First-principles data

According to HSE06+D3(BJ), ZrSe3 in P21/m (+2% uniaxial strain along [010]) has a minimum optical phonon frequency ω_min at the Γ point (imaginary modes negative) of 48.77 cm⁻¹.
At the DFT (r2SCAN) level, In3AlAs3Sb in Pmm2 (at 1.5 GPa) (remark: without LO-TO splitting) shows a highest-frequency Γ mode without LO–TO splitting of 346 cm⁻¹.
According to BLYP, CaCu in Pm-3m has a density of electronic states g(E) within roughly 0.2 eV on either side of the Fermi level of 0.804 states/eV per atom, an average band velocity magnitude at E_F of 5.702 10⁵ m/s, an isotropically averaged Drude plasma energy of 6.119 eV and a direction-averaged ρλ of 9.126 10⁻¹⁶ Ω m².
According to DFT-PBEsol, CrIr3 in Pm-3m (+1.5% biaxial strain in the (110) plane) has a mean atomic volume of 13.8 Å³/atom.
At the PBEsol+DMFT level, MoW2N3 in Cm shows a maximum PM-phase persistent d-shell moment of 0.133 μ_B, a largest instantaneous d-shell moment m_inst of 1.708 μ_B and a mass enhancement factor of 1.058.
According to DFT-PBEsol, AuAt in F-43m has an aggregate compressional wave velocity V_P of 2.332 km/s, a shear sound speed (polycrystalline) of 0.837 km/s and a θ_D from elastic constants of 86.22 K.
When CuAlSe2 (I-42d) is measured, the volume is 21.54 Å³/atom (diffraction). According to DFT (r2SCAN), CuAu-ordered CuAlSe2 has a mean atomic volume of 21.6 Å³/atom.
According to r2SCAN+D3(BJ)-ATM+SOC, TiPdZnIn in F-43m has a mean atomic volume of 16.2 Å³/atom.
At the BLYP level, Ni5SiP in P4/mmm shows an enthalpy of formation of -0.35 eV atom⁻¹.
At the PET-MAD-S 1.6 (machine-learned potential) level, rutile SnO2 in P42/mnm (-0.75% biaxial strain in the (100) plane) shows a strain energy E_s of 1.115 meV per atom and an average of the two in-plane principal stresses (tension taken as positive) of -1.956 GPa.
According to DFT-PBEsol, CdHg2TeSSe in P21 has a minimum optical phonon frequency ω_min at the Γ point (imaginary modes negative) of 22.28 cm⁻¹.
At the MACE-MPA-0 (machine-learned potential) level, Cu3CdZn2Te6 in P3m1 (remark: without LO-TO splitting) shows a highest-frequency Γ mode without LO–TO splitting of 175 cm⁻¹.
At the r2SCAN+SOC level, MoBiAs in C2/m shows a density of electronic states g(E) within roughly 0.2 eV on either side of the Fermi level of 0.719 states/eV per atom.
According to DFT (r2SCAN), Ru3Ni in P-6m2 has a phonon-limited basal-plane resistivity at room temperature of 10.12 μΩ-cm, a ρ_c (phonon-limited, 300 K) of 13.86 μΩ-cm, an electron-phonon coupling strength λ of 0.376 and an electron mean free path at room temperature of 6.126 nm.
According to MACE-MPA-0 (machine-learned potential), NiFe2ZnN in P4/mmm has an enthalpy of formation of -0.17 eV atom⁻¹.
At the DFT-PBEsol level, CaP4 in P21/c (remark: doubtful) shows an average ε_∞ of 9.598, a mean phonon thermal conductivity κ_ph at a temperature of 300 K of 3.613 W m-1 K-1, an average κ_L at room temperature (isotopically pure) of 3.623 W m-1 K-1 and a mean long-wavelength refractive index of 3.098.
According to DFT-PBEsol, W2Ru3Al3 in Amm2 has a minimum optical phonon frequency ω_min at the Γ point (imaginary modes negative) of 68.65 cm⁻¹.
At the hybrid DFT (HSE06) level, Sr2ZnCdC4N8 in Amm2 shows a computed bandgap energy of 3.92 eV.
According to DFT (r2SCAN), Zr3In2Zn in P4/mmm has a mean atomic volume of 20.7 Å³/atom.
At the DFT-PBEsol level, Ti2MoRu in Fm-3m shows a bulk modulus of 209 GPa.
According to DFT (r2SCAN), SiGe4 in R3m has a density of 4.764 g/cm^3, an average nearest-neighbor distance ⟨d_NN⟩ of 2.424 angstrom, an a-axis lattice constant of 3.975 angstrom, a unit-cell parameter c of 48.68 angstrom and an average Si-site bond length (4 nearest neighbors) of 2.419 angstrom.
According to DFT (LDA), MgP2O6 in C2/m has a CBM effective mass of 0.48 m0.
According to optB88-vdW, SrCaBeP2 in Cmc21 has a computed bandgap energy of 0.82 eV.
At the DFT (r2SCAN) level, PbSi3CGe3 in Pmm2 shows a density of electronic states g(E) within roughly 0.2 eV on either side of the Fermi level of 0.010 states/eV per atom.